When tetragonal SrCu<sub>2</sub>SiS<sub>4</sub> (I-42m) is calculated with PBEsol (remark: without LO-TO splitting), the highest Γ-point phonon frequency is 515 1/cm.

When rhombohedral Al4C3 (R-3m) (+5.4% shear strain between [0001] and [11-20]) is calculated with PBEsol (remark: without LO-TO splitting), the highest Γ-point phonon frequency is 855 1/cm. Experiment gives unstrained Al4C3 (R-3m) a highest zone-centre phonon of 864.4 cm⁻¹ (powder, Raman).

We ran r²SCAN on orthorhombic ordered Sn<sub>0.5</sub>Si<sub>0.5</sub>O<sub>2</sub> (Cmmm) ([001]–[010] shear strain: +4.5%) (remark: without LO-TO splitting) and found that its highest Γ-point phonon frequency is 860 1/cm.

We ran PBEsol on hexagonal YNi<sub>2</sub>Al<sub>3</sub> (P6/mmm) (remark: without LO-TO splitting) and found that its highest Γ-point phonon frequency is 495 1/cm.

We ran HSE06 on tetragonal TaNbWRu (P4mm) (remark: without LO-TO splitting) and found that its highest Γ-point phonon frequency is 262 1/cm.

When rhombohedral BeMg<sub>3</sub>STe<sub>3</sub> (R3m) is calculated with PET-OMat-S (machine-learned potential) (remark: without LO-TO splitting), the highest Γ-point phonon frequency is 422 1/cm.

We ran PBEsol on trigonal Mg<sub>2</sub>ZnO<sub>3</sub> (P-3m1) (remark: without LO-TO splitting) and found that its highest Γ-point phonon frequency is 615 1/cm.

We ran MACE-MPA-0 (machine-learned potential) on tetragonal TiTaZn<sub>2</sub> (P4/mmm) (remark: without LO-TO splitting) and found that its highest Γ-point phonon frequency is 218 1/cm.

When tetragonal Ti<sub>2</sub>VRh (P4/mmm) is calculated with HSE06 (remark: without LO-TO splitting), the highest Γ-point phonon frequency is 320 1/cm.

We ran PBEsol on rhombohedral Sn<sub>3</sub>Si<sub>4</sub>Ge<sub>7</sub> (R3m) (remark: without LO-TO splitting) and found that its highest Γ-point phonon frequency is 385 1/cm.

We ran rev-vdW-DF2 on tetragonal CuIn<sub>3</sub>Sb<sub>2</sub>Te<sub>2</sub> (P-4m2) (remark: without LO-TO splitting) and found that its highest Γ-point phonon frequency is 174 1/cm.

When ZrRh2Li (P4/mmm) is calculated with PET-OMat-S (machine-learned potential) (remark: without LO-TO splitting), the highest Γ-point phonon frequency is 431 1/cm.

When NaCl-type gallium nitride ((110)-plane biaxial strain: +4.5%, cell clamped out of plane) is calculated with PET-OMat-S (machine-learned potential) (remark: without LO-TO splitting), the highest Γ-point phonon frequency is 128 1/cm. In experiments on unstrained GaN (F-43m), the highest zone-centre phonon is 552 cm⁻¹.

When tetragonal MgAu<sub>2</sub>Sn (P4/mmm) is calculated with PBEsol (remark: without LO-TO splitting), the highest Γ-point phonon frequency is 212 1/cm.

When tetragonal BaMgZrSe<sub>4</sub> (P4/nbm) ((001)-plane biaxial strain: +0.8%) is calculated with HSE06 (remark: without LO-TO splitting), the highest Γ-point phonon frequency is 338 1/cm.

When hexagonal Nb<sub>2</sub>MoAlC<sub>2</sub> (P6<sub>3</sub>mc) is calculated with PET-OMAD-S (machine-learned potential) (remark: without LO-TO splitting), the highest Γ-point phonon frequency is 638 1/cm.

We ran PBEsol on Cu3NCl2I (Pm) (remark: without LO-TO splitting) and found that its highest Γ-point phonon frequency is 720 1/cm.

We ran PBEsol on rhombohedral Pb<sub>3</sub>SnSTe<sub>3</sub> (R3m) ([0001] axis strained uniaxially by -2%) (remark: without LO-TO splitting) and found that its highest Γ-point phonon frequency is 181 1/cm.

When rhombohedral BaSrPtGa (R3m) (at 2 GPa) is calculated with HSE06 (remark: without LO-TO splitting), the highest Γ-point phonon frequency is 189 1/cm.

When orthorhombic Na<sub>2</sub>LiTlI<sub>4</sub> (Cmmm) ((010)-plane biaxial strain: +1%, cell clamped out of plane) is calculated with PBEsol (remark: without LO-TO splitting), the highest Γ-point phonon frequency is 188 1/cm.

We ran PET-OMat-S (machine-learned potential) on tetragonal ordered Hf<sub>0.5</sub>Zr<sub>1.5</sub>Pt (P4mm) (remark: without LO-TO splitting) and found that its highest Γ-point phonon frequency is 222 1/cm.

We ran r²SCAN on monoclinic Ag<sub>2</sub>HgZrSTe<sub>3</sub> (Cm) (remark: without LO-TO splitting) and found that its highest Γ-point phonon frequency is 365 1/cm.

When Na4IrO4 (C2/m) is calculated with MACE-MPA-0 (machine-learned potential) (remark: without LO-TO splitting), the highest Γ-point phonon frequency is 682 1/cm.

When rhombohedral AlBiSbInO<sub>6</sub> (R3) (at 2 GPa) is calculated with PBEsol (remark: without LO-TO splitting), the highest Γ-point phonon frequency is 682 1/cm.